Simulation summary

r2SCAN+U run on Os2Ni37O40 in P1, no. 1 finished: formation energy from the elements = -1.15 eV/atom
r²SCAN run on CrIn36Mg3N40 in Pm, no. 6 finished: cell volume per atom = 15.4 A^3/atom
r2SCAN+rVV10 run on Ti13Se8S18 in P-3, no. 147 finished: compression modulus = 40 GPa
r²SCAN run on Ta6Ba5O18 in Pmmm, no. 47 finished: γ (most stable face and termination) = 0.45 J/m²
HSE run on GdLiGeSiN4 in I-4, no. 82 finished: calculated lowest direct bandgap = 5.01 eV, mass density = 5.79 g/cm^3, formation energy ΔEcp relative to the most competing phases = 40 meV atom⁻¹
r²SCAN run on scheelite YLiF4 finished: compression modulus = 87 GPa; vs measured: bulk modulus = 81 GPa
r²SCAN run on Be5CuHf3 in P-62m, no. 189 finished: mass density = 8.85 g/cm^3, atomisation energy per atom = 4.84 eV/atom, DOS at the Fermi level = 0.385 per eV per atom
r²SCAN run on AlIrOs3Si3 in R-3m, no. 166 finished: elastic shear modulus = 133 GPa, Young modulus = 348 GPa
r2SCAN+rVV10 run on 4Hb-TaSe2 finished: mass density = 8.51 g/cm^3, formation energy ΔEcp relative to the most competing phases = 9 meV atom⁻¹, atomisation energy per atom = 5.51 eV/atom, DOS at the Fermi level = 0.44 per eV per atom; vs measured: TaSe2 (2H, P63/mmc): density = 8.669 g/cm³
r2SCAN+rVV10 run on α-InCl in P213 finished: cell volume per atom = 28.0 A^3/atom; vs measured: volume = 29.56 Å³/atom (diffraction)
r²SCAN run on Hf3Ni3Sb4 in I-43d, elements: metals finished: minimum swap energy ΔE_swap over pairs of unlike atoms = 4.01 eV
r²SCAN run on Zr2NaS3 in P-3m1, no. 164, (0001) facet finished: γ_surf = 0.57 J/m²
r²SCAN run on Fe15Pd44Be in P4/m finished: formation energy from the elements = -0.16 eV/atom
r²SCAN run on Ca3Ag8BeV16O48 in P1, (101) surface finished: γ_surf = 0.52 J/m²
r²SCAN run on Ta2Ti2Pt3O12 in Pn-3, no. 201 finished: total magnetic moment per atom = 0.00 Bohr magnetons per atom
r²SCAN run on FeMn2B2 in P4/mbm, no. 127 finished: total magnetic moment per atom = 1.31 Bohr magnetons per atom
the study of doping limits (r2SCAN+rVV10, against HSE06's band edges) run on ordered In0.5Ga0.5Te in Pnma, no. 62 finished: p-type doping limit relative to the valence band maximum = -0.85 eV
r2SCAN+rVV10 run on TaIn3Te4 in Pnma, no. 62 finished: Wulff-averaged surface energy = 0.20 J/m², equilibrium morphology flatness = 1.2, equilibrium crystal shape (ECS) elongation = 1.11, formation energy at a particle size of 5 nm = -0.133 eV/atom
HSEsol run on Cd2HgMgS4 in I-42m, no. 121 finished: formation energy from the elements = -0.84 eV/atom
r²SCAN run on Ta3BiO9 in P21/m, no. 11 finished: formation energy from the elements = -2.78 eV/atom
r²SCAN run on Ga7Ir8Ru8Ti8Si in F-43m, no. 216 finished: cell volume per atom = 13.9 A^3/atom
r2SCAN+U run on FeVSi2O6 in Pbca finished: largest local moment = 3.37 Bohr magnetons, magnetisation μ0M = 0.00 T, energy of the lowest non-ferromagnetic order relative to the ferromagnetic state = -74 meV per magnetic atom
r²SCAN run on Ti8Ta4PtAu11C8 in R-3m finished: compression modulus = 187 GPa
r2SCAN+rVV10 run on YAuTe2 in Cm finished: elastic shear modulus = 19 GPa, Young modulus = 49 GPa